First-principles data

MgZn3STe3 (space group Amm2), +2% uniaxial strain along [100], other dimensions held by HSE => computed electronic band gap 1.40 eV
CuAuInAlTe4 (space group I-4) by HSE => computed electronic band gap 0.79 eV
rhombohedral PtS2 (space group R-3m), at 2 GPa by vdW-DF2 => computed electronic band gap 0.75 eV; vs measured: PtS2 (P-3m1) at ambient pressure: band gap = 0.7 eV (powder, quoted from Hulliger)
tetragonal YbH4As2 (space group I4_1/amd) by HSE (remark: 4f levels left out) => computed electronic band gap 2.72 eV
cubic NaTaF6 (space group Fm-3m), +2% biaxial strain in the (111) plane by DD-r²SCANH => computed electronic band gap 13.10 eV
monoclinic CCl3F3Si (space group C2/m), +2.4% uniaxial strain along [100], other dimensions held by r²SCAN0 => computed electronic band gap 9.00 eV
tetragonal Ca4Zn2N2BiSb (space group P4/mmm), P4/mmm order with 100% unlike pairs by HSE => computed electronic band gap 0.00 eV
monoclinic Au4AgBi (space group C2/m) by LDA => computed electronic band gap 0.00 eV
trigonal TaNb2S3Se3 (space group P3m1) by optB88-vdW => computed electronic band gap 0.00 eV
Cu3PSe4 (space group Pmn21), +1% uniaxial strain along [100] by evGW0@r²SCAN (remark: doubtful: the result may owe much to the strain of another method's geometry) => computed electronic band gap 0.68 eV; vs measured: unstrained Cu3PSe4 (Pmn21): band gap = 1.35 eV (optical band gap)
trigonal SnHfMoS6 (space group P3m1) by HISS => computed electronic band gap 0.00 eV
BaLuCuFeO5 (space group P4mm) by sX-LDA (remark: not the ground state; doubtful: the run may have ended in a false, metastable or unconverged electronic or spin state) => computed electronic band gap 0.00 eV
monoclinic Na2LaYTe4 (space group P2/m) by r²SCAN => computed electronic band gap 1.69 eV
orthorhombic MnFeCo2Pb2 (space group Pmc2_1), on the lattice of MnFeCo2Ge2 by r²SCAN => computed electronic band gap 0.00 eV
WO3 (space group P-421m), -1.6% uniaxial strain along [001] by optB88-vdW => computed electronic band gap 1.33 eV; vs measured: WO3 (P21/c): band gap = 2.6 eV (n-type)
orthorhombic CuSbTe2 (space group Cmmm) by r²SCAN => computed electronic band gap 0.00 eV
orthorhombic Ta4V2Ge5 (space group Ibam) by HSE => computed electronic band gap 0.00 eV
triclinic C7H7NO3S (space group P-1), at 4 GPa by GW (G₀W₀@r²SCAN) => computed electronic band gap 3.78 eV
orthorhombic Hf2Ir5Mn (space group Amm2) by PBEsol+DMFT => computed electronic band gap 0.00 eV
tetragonal Rb2MgGeS4 (space group I-42m) by PBEsol+D3 => computed electronic band gap 2.78 eV
half-Heusler TiPtSn by PBEsol+DMFT => computed electronic band gap 0.75 eV
rhombohedral In3Al5P6As2 (space group R3m), on the lattice of In3Ga5P6As2 by GGA-PBEsol => computed electronic band gap 0.52 eV
VHfSe3Te (space group Pm) by rev-vdW-DF2 => computed electronic band gap 0.00 eV
BaSrSnS4 (space group I4mm) by HSE => computed electronic band gap 1.18 eV
monoclinic Ru4Rh2NiAl7 (space group C2/m) by r²SCAN+SOC => computed electronic band gap 0.00 eV
hexagonal ScZrSnN (space group P-6m2) by r²SCAN => computed electronic band gap 0.00 eV
trirutile-type MgBi2O6, +1.5% uniaxial strain along [110] by B3PW91 => computed electronic band gap 1.29 eV; vs measured: unstrained MgBi2O6 (trirutile, P42/mnm): band gap = 1.66 eV (powder, UV-Vis diffuse reflectance)
trigonal Zn5HgSe3Te3 (space group P3m1), +6.75% shear strain between [11-20] and [1-100] by B3LYP => computed electronic band gap 1.26 eV
cubic Ni2AgSn (space group F-43m) by LAK => computed electronic band gap 0.00 eV
cubic LiTiCoSn (space group F-43m), on the lattice of LiTiRhSn by DD-r²SCANH => computed electronic band gap 1.22 eV
rhombohedral MgCd2ZnTe4 (space group R3m) by vdW-DF-cx => computed electronic band gap 0.95 eV
Mg2ZrTiO6 (space group R3), +3% biaxial strain in the (11-20) plane, other dimensions held by HSE => computed electronic band gap 5.18 eV